Simulation summary

HSE06 gives α-Co in P6_3/mmc (uniaxial strain ∥ [1-100]: -2.4%, transverse dimensions constant) a computed bandgap energy of 0.00 eV. When unstrained Co (P63/mmc) is measured, the band gap is 0 eV (a metal, no gap).
HSE12s predicts that MoAl5 in R-3c has a computed bandgap energy of 0.00 eV.
r2SCAN gives MgSc3Rh3Zn2 in Amm2 a computed bandgap energy of 0.00 eV.
r2SCAN gives TaNiPd in Pmmn a computed bandgap energy of 0.00 eV.
r2SCAN gives InGa2 in I4/mmm (+1% [100] uniaxial strain) a computed bandgap energy of 0.00 eV.
HSEsol predicts that Ru6Ag6CuNi3 in Fmm2 ([001]–[100] shear strain: +4.5%) has a computed bandgap energy of 0.00 eV.
PBEsol predicts that orthorhombic MgSiN2 in Pna2_1 (+1.6% [001] uniaxial strain) has a computed bandgap energy of 3.99 eV. In the lab, unstrained MgSiN2 (wurtzite-type superstructure, orthorhombic, Pna21) shows a band gap of 5.6 eV (powder, X-ray absorption and emission spectroscopy).
HSE06 predicts that Sr2Au3ZnGa4 in P-4m2 has a computed bandgap energy of 0.00 eV.
r2SCAN gives SrCu2O2 in I4_1/amd (+1% (100) biaxial strain) a computed bandgap energy of 2.09 eV. Measurements on unstrained SrCu2O2 (I41/amd) find a band gap of 3.3 eV.
PBEsol predicts that LiBGeO4 in I-4 (-0.5% (110) biaxial strain) has a computed bandgap energy of 4.66 eV.
r2SCAN predicts that Ba3Ge2Si2 in Immm (under an applied pressure of 3 GPa) has a computed bandgap energy of 0.00 eV.
HSE12 gives In7AlAs8 in Amm2 a computed bandgap energy of 0.93 eV.
LDA gives Li2Ba2BiSb in Imma (+2% (001) biaxial strain) a computed bandgap energy of 0.48 eV.
HSE06+D3(BJ) gives C7H8Se in P2_1 (under an applied pressure of 0.5 GPa) a computed bandgap energy of 4.13 eV.
BEEF-vdW gives Ti3MoCo2 in P-3m1 a computed bandgap energy of 0.00 eV.
r2SCAN predicts that SrIr2B2 in Fddd (+3% biaxial strain in the (001) plane) has a computed bandgap energy of 0.00 eV.
SCAN predicts that Ag2AlGaSe4 in I-4 has a computed bandgap energy of 1.17 eV.
HSE06+D3(BJ) gives VSe2 in R3m (at 0.5 GPa) a computed bandgap energy of 0.58 eV.
HSE06+D3(BJ) gives Ta6Te3S in Amm2 (under an applied pressure of 6 GPa) a computed bandgap energy of 0.00 eV.
vdW-DF gives CdZrSi2O7 in C2 a computed bandgap energy of 3.91 eV.
r2SCAN predicts that SrCaN4 in C2 (at 8 GPa) has a computed bandgap energy of 0.00 eV.
r2SCAN predicts that LaCu3O4 in Pm-3n (at 8 GPa) has a computed bandgap energy of 0.00 eV.
HSE06@PBE gives Zn4TeSSe2 in Cm a computed bandgap energy of 1.77 eV.
HSE06 predicts that Mg2HgSSe2 in Cmc21 has a computed bandgap energy of 2.53 eV.